First-principles data

crystal & space group & case & experimental value & theory & remark & result \\
\hline
cubic perovskite BaNbO3 & Pm-3m & Rb substituting for Ba, 1 in 8 & - & r²SCAN & - & length of lattice vector a 4.092 Å; doped-site bond distance d$_{avg}$, averaged over the 12 nearest neighbours 2.926 Å; relative change in mean atomic volume -0.562 % \\
Sn4SSe7 & Cm & sheet, 2 layers & - & GGA-PBEsol & doubtful & electron band mass 0.31 m0 \\
Pb$_{4}$Sn$_{2}$Se$_{3}$Te$_{3}$ & P1, triclinic & neutral Te-on-Se antisite (Te$_{Se}$) (site 2 of 3), 24 atoms per supercell & - & r²SCAN & - & calculated largest energy gap near the Fermi level 0.308 eV; calculated energy gap between occupied and unoccupied states 0.308 eV \\
WMo2Se4Te2 & - & As substituting for Se (site 2 of 4) in a sheet, 1 in 12 & - & HSE & - & calculated largest energy gap near the Fermi level 1.581 eV; calculated energy gap between occupied and unoccupied states 0.000 eV \\
SnS$_{2}$ & R-3m, rhombohedral & 2D form, 3L & bulk SnS2 (P-3m1): smallest direct gap = 2.88 eV (optical measurement) & LDA & - & calculated direct band gap 1.710 eV \\
HfVS2Se2 & - & neutral Hf vacancy in a sheet, 36-atom cell, from the pure elements & - & HSE & doubtful: it includes the strain energy of another functional's geometry & ΔE$_{f}$ 7.5 eV \\
TiV$_{2}$C$_{2}$(010) surface & Immm, orthorhombic & thickness t = 8.0 Å & - & HSE & - & calculated VBM–CBM gap 0.0 eV \\
RhGa$_{4}$Al & I4/mcm, tetragonal & Si substitutional on Al (Si$_{Al}$), 1 out of 4 & - & HSE & - & substitutional energy 0.5 eV \\